How well do first-principles methods describe chalcopyrite ZnSnP2 (I-42d)?

Electronic dielectric constant. Calculations give 9.84 with r²SCAN with independent particles and HSE06's gap, 10.5 with r²SCAN+D3, 12.4 with revPBE, 9.91 with r²SCAN with independent particles and G0W0's gap, on the r²SCAN structure, 12.5 with PBEsol, 9.88 with r²SCAN with independent particles and HSE06's gap, on the r²SCAN structure, 10.5 with r²SCAN, on the r²SCAN+D4 structure, 10.53 with r²SCAN, 9.36 with PBE0, 11.6 with revPBE+D3, 12.7 with LDA, 12.5 with PBE, 9.47 with HSE06+D3 and 9.6 with HSE06. In the lab it is 8.08 (chalcopyrite, 300 K).

Lattice thermal conductivity at 300 K. Calculations give 39.06 W/(m K) with Boltzmann equation in PBEsol, 9.8 W/(m K) with Slack's formula on r²SCAN's elastic constants, 37.56 W/(m K) with Boltzmann equation in the hybrid HSE06, by the Boltzmann equation in HSE06, 33.04 W/(m K) with PET-OMat-S (machine-learned potential), 37.67 W/(m K) with r²SCAN, 39.35 W/(m K) with PET-OMat-S+D3(BJ) (machine-learned potential), 40.31 W/(m K) with Boltzmann equation in r²SCAN+rVV10, 38.9 W/(m K) with PBEsol, 37.67 W/(m K) with Boltzmann equation in the hybrid HSE06, 38.19 W/(m K) with Boltzmann equation in r²SCAN and 36.5 W/(m K) with PET-OMAD-S (machine-learned potential). Experiment gives 4.2 W/(m K) (thermal conductivity, polycrystal, 300 K, flash thermal diffusivity).

Lattice constant a. Calculations give 5.663 Å with PBE0, 5.623 Å with PBEsol, 5.724 Å with rVV10, 5.65 Å with r²SCAN, 5.631 Å with r²SCAN+D4, 5.571 Å with LDA, 5.595 Å with HSE06+D3, 5.618 Å with HSEsol, 5.702 Å with PBE, 5.598 Å with revPBE+D3, 5.752 Å with B3LYP, 5.851 Å with vdW-DF2, 5.666 Å with HSE06 and 5.727 Å with BEEF-vdW. Measurements give 5.65 Å, 5.651 Å, 5.652 Å (chalcopyrite, 298 K) and 5.658 Å (powder XRD).

Band gap. Calculations give 0.84 eV with PW91, 0.74 eV with optB88-vdW, 1.65 eV with mBJ, 0.69 eV with LDA, 2.32 eV with PBE0, 1.69 eV with HSE06, 1.04 eV with rMS-RPBEl, 0.95 eV with OFR2, 1.66 eV with G₀W₀@r²SCAN, on the r²SCAN structure, 0.48 eV with rVV10, 1.25 eV with r²SCAN, 0.81 eV with PBEsol, 0.89 eV with SG4 and 1.96 eV with MGGAC. Measurements give 1.45 eV (chalcopyrite) and 1.64 eV (chalcopyrite, photoelectrochemical measurement).

Lattice constant c. Calculations give 11.54 Å with RPBE, 11.31 Å with vdW-DF-cx, 11.33 Å with PBE0, 11.2 Å with HSE06+D3, 11.5 Å with B3LYP, 11.28 Å with PBEsol, 11.29 Å with OFR2, 11.43 Å with PBE, 11.28 Å with r²SCAN+rVV10, 11.48 Å with LAK, 11.43 Å with optB88-vdW, 11.32 Å with r²SCAN, 11.34 Å with HSE06 and 11.18 Å with LDA. In the lab it is 11.3 Å (chalcopyrite, 298 K) and 11.302 Å (chalcopyrite, ordered, X-ray diffraction).

Static dielectric constant. Calculations give 12.6 with B3LYP, 14.7 with PBEsol, 12.8 with r²SCAN, 11.8 with HSEsol, 13.7 with revPBE+D3, 12.6 with r²SCAN+D3, 11.9 with HSE06, 11.1 with r²SCAN0, 12.7 with r²SCAN+D4, 14.7 with LDA, 11.5 with HSE06+D3, 11.6 with PBE0, 15 with PBE and 15 with RPBE. Experiment gives 10 (chalcopyrite, 300 K).